Calculated properties

molybdenum digermanide in Pnma by r²SCAN => mean atomic volume 15.7 A^3/atom [lab value: volume 15.65 Å³/atom (diffraction)]
intermetallic Cu<sub>6</sub>AlGa in Pmm2 by PET-OMAD-S (machine-learned potential) => arithmetic mean of the Voigt and Reuss shear moduli 48.71 GPa, isotropic Young's modulus in the Voigt–Reuss–Hill (VRH) scheme 130.2 GPa
MnRuCo2Pt2Ni2 in P4/mmm, -2.4% biaxial strain in the (001) plane by GGA-PBE => mean density of states in a window of roughly ±0.4 eV centred on E<sub>F</sub> 1.112 states/eV per atom, spin polarisation in the vicinity of the Fermi level -4.82 %, largest local spin magnetic moment μ<sub>spin</sub> 3.332 μ_B, strain energy per atom 13.25 meV/atom, direction-averaged in-plane stress σ<sub>ip</sub> (positive for tension) -7.316 GPa
hafnium germanate in I-4m2 by CHGNet 0.3.0 (machine-learned potential) => bulk modulus K 185 GPa [lab value: HfGeO4 (I41/a): bulk modulus 242 GPa (high-pressure angle-dispersive powder X-ray diffraction)]
Pb<sub>2</sub>SSe in R-3m by GGA-PBE => bulk modulus K 50 GPa
copper zinc tin selenide in I-42m by GGA-PBEsol => lattice parameter a 5.665 angstrom, c-axis lattice parameter 11.33 angstrom, calculated density 5.727 g cm⁻³, average nearest-neighbor distance 2.422 angstrom [lab value: a = 5.688, c = 11.338 Å (diffraction), density 5.67 g/cm³ (stannite, 298 K)]
zincblende aluminum monophosphide in F-43m, +2.4% uniaxial strain along [110] by HSE06@PBE => computed band gap E<sub>g</sub> 2.19 eV [lab value: unstrained AlP (zincblende, F-43m): band gap 2.45 eV (298 K, indirect)]
Mg2CdFeO4 in P4/mmm, at 10 GPa by GGA-PBEsol => mean atomic volume 10.8 A^3/atom
HfZrWN3 in P3m1 by SevenNet-l3i5 (machine-learned potential) (remark: without LO-TO splitting) => maximum zone-center phonon frequency (no LO-TO splitting) 509 1/cm
α-Ga2O3 in R-3c, +2% uniaxial strain along [0001], other dimensions held by r²SCAN => electron effective mass 0.24 m0 [lab value: Ga2O3 (alpha (corundum, rhombohedral), R-3c): electron mass 0.316 m_e (film, along c, infrared ellipsometry)]
intermetallic MnFePtNi in Pmmm, +3% uniaxial strain along [100] by TPSS => mean density of states in a window of roughly ±0.2 eV centred on E<sub>F</sub> 1.057 states/eV per atom, spin polarisation in the vicinity of the Fermi level -41.77 %, largest local spin magnetic moment μ<sub>spin</sub> 3.351 μ_B
cubic perovskite barium zirconium oxide, +0.5% uniaxial strain along [111] by PET-OMat-S (machine-learned potential) => strain energy per atom 0.268 meV/atom, uniaxial stress (+ tensile, − compressive) 1.095 GPa
TaNiSi2 in Pmn21 by GGA-PBE => calculated density 9.119 g cm⁻³, average nearest-neighbor distance 2.438 angstrom, lattice parameter a 4.080 angstrom, cell parameter along the b axis 5.355 angstrom, c-axis lattice parameter 4.931 angstrom, average nearest-neighbor distance at the 16-coordinate Ta site 2.937 angstrom
BiSbSe<sub>3</sub>, freestanding sheet by PBE0@PBE => computed band gap E<sub>g</sub> 1.63 eV
scandium vanadium carbide ScVC<sub>2</sub> in R-3m, +1.2% biaxial strain in the (10-10) plane by GGA-PBE => lattice parameter a 3.061 angstrom, c-axis lattice parameter 15.60 angstrom, calculated density 4.675 g cm⁻³, average nearest-neighbor distance 2.149 angstrom, smallest first-neighbour distance of vanadium 2.104 angstrom, d<sub>max</sub> from V to its first coordination shell 2.125 angstrom
NbSiAs in P4/nmm by GGA-PBEsol => mean density of states in a window of roughly ±0.2 eV centred on E<sub>F</sub> 0.196 states/eV per atom